Computed values

Calculations on B2 LuZn with DFT-r2SCAN yield a length of lattice vector a of 3.467 Å, a crystallographic density D_x of 9.579 g/cm^3, an average distance from each atom to its closest neighbor of 3.002 Å, a shortest Zn–neighbor distance in the first coordination shell of 3.002 Å and a longest Zn–neighbour distance in the first coordination sphere of 3.002 Å. In experiments on LuZn (Pm-3m), a = 3.491 Å (diffraction).

With DFT-r2SCAN, we obtain for monoclinic GeSSc6Te4 (space group C2/m, monoclinic) a length of lattice vector a of 6.976 Å, a cell length b of 12.39 Å, a c of 6.973 Å, a crystallographic density D_x of 5.192 g/cm^3, an average distance from each atom to its closest neighbor of 2.723 Å and a β (conventional cell) of 110.1 °.

With DFT-HSE06, we obtain for monoclinic Fe2GeMnSi (space group P2/m, monoclinic) a net magnetic moment μ of 1.73 μB/atom.

Calculations on cubic CoGaHfRh (space group F-43m, cubic) (+3.6% [110]/[001] shear strain) with DFT-PBEsol yield an electronic DOS in a window of about ±0.2 eV centered on the Fermi energy of 0.524 states/eV per atom, an average v_F of 3.459 10⁵ m/s, a spin polarization near the Fermi level of 27.34 %, a maximum local spin moment of 0.702 Bohr magnetons, an elastic strain energy of 5.055 meV per atom and a shear stress τ of 3.167 GPa.

Calculations on rhombohedral ordered Ge0.8Sn0.2S0.2Te0.8 (space group R-3m, rhombohedral) with PET-OMAD-S (machine-learned potential) yield a bulk modulus K of 52 GPa.

Calculations on rhombohedral C3Ge3Si4 (space group R3m, rhombohedral) with DFT-PBEsol yield an electronic DOS in a window of about ±0.2 eV centered on the Fermi energy of 0.235 states/eV per atom.

Calculations on SiCl3 (space group R-3) (-2.4% biaxial strain in the (0001) plane) with r2SCAN+D3(BJ) yield a volume of 27.1 Å^3/atom.

With DFT-PBEsol, we obtain for hexagonal Co12PdRu3 (space group P-6m2, hexagonal) a formation energy of 0.13 eV/atom.

With DFT-PBEsol, we obtain for tetragonal MnNi3Pt (space group I4mm, tetragonal) (remark: not the ground state) a crystallographic density D_x of 12.08 g/cm^3, an average distance from each atom to its closest neighbor of 2.452 Å, a length of lattice vector a of 2.962 Å, a c of 13.36 Å and an average distance from the Pt site to its 14 nearest neighbors of 2.696 Å.

Calculations on Pb2ZrTiO6 (space group P4/mmm) with DFT-r2SCAN yield a crystallographic density D_x of 8.067 g/cm^3, an average distance from each atom to its closest neighbor of 2.149 Å, a length of lattice vector a of 4.072 Å, a c of 8.061 Å and an average distance from the Zr site to its 6 nearest neighbors of 2.064 Å.

Calculations on tetragonal CuGa2YZn (space group I4mm, tetragonal) with OFR2 yield an electronic DOS in a window of about ±0.2 eV centered on the Fermi energy of 0.375 states/eV per atom.

Calculations on tetragonal Fe5Nb4Sc (space group P4/mmm, tetragonal) with MS-B86bl yield an electronic DOS in a window of about ±0.2 eV centered on the Fermi energy of 0.656 states/eV per atom, a spin polarization near the Fermi level of 56.55 % and a maximum local spin moment of 1.541 Bohr magnetons.

Calculations on hexagonal AlCOY (space group P6_3mc, hexagonal) with DFT-PBEsol yield a volume of 13.2 Å^3/atom.

With MACE-MPA-0 (machine-learned potential), we obtain for trigonal Al2Fe9Pt (space group P-3m1, trigonal) a Hill shear modulus of 47.18 GPa, an aggregate Young's modulus Y (VRH) of 128.3 GPa, an elastic stiffness constant C11 of 264.2 GPa, an elastic stiffness constant C12 of 113.5 GPa, an elastic stiffness constant C13 of 80.87 GPa and an elastic stiffness constant C33 of 297.2 GPa.

With DFT-r2SCAN, we obtain for Y4Hf3Ge3O18 (space group Cm) a calculated minimum direct band gap of 4.481 eV.

Calculations on Fe13Ge3 (space group Pm-3m) (+3% uniaxial strain along [111]) with HSE12s yield a calculated band gap E_g of 0.00 eV.

Calculations on orthorhombic Cd2S2SeZn (space group Cmc2_1, orthorhombic) with DFT-PBEsol yield a formation energy of -0.65 eV/atom.

Calculations on monoclinic ordered Ga0.875Al0.125As0.25Sb0.75 (space group Pm, monoclinic) with DFT-r2SCAN yield a length of lattice vector a of 8.536 Å, a cell length b of 4.269 Å, a c of 12.00 Å, a crystallographic density D_x of 5.297 g/cm^3, an average distance from each atom to its closest neighbor of 2.567 Å and a β (conventional cell) of 90.03 °.

With MACE-MPA-0+D3(BJ) (machine-learned potential), we obtain for trigonal PtS3Se3Sn2 (space group P3m1, trigonal) (remark: without LO-TO splitting) an ω_max(Γ) of 319 cm-1.

Calculations on WAlGe (space group I4mm) with DFT-HSE06 yield a lowest zone-centre optic mode frequency (negative when imaginary) of 200.9 cm-1.

With DFT-PBEsol, we obtain for tetragonal CuMo2Nb3 (space group P4/mmm, tetragonal) a volume of 15.8 Å^3/atom.

With DFT-HSE06, we obtain for NiCo2Cu2Al (space group Imm2) a net magnetic moment μ of 0.78 μB/atom.

With DFT-HSE06, we obtain for orthorhombic Mo2Nb3W3 (space group Cmm2, orthorhombic) (+2% [100] uniaxial strain) an electronic DOS in a window of about ±0.2 eV centered on the Fermi energy of 0.501 states/eV per atom.

Calculations on triclinic C12H8Br2AuN4 (space group P-1, triclinic) with HSE06+D3(BJ) (remark: doubtful: a missing or small moment may come from starting with too little spin, or none) yield a calculated band gap E_g of 0.00 eV.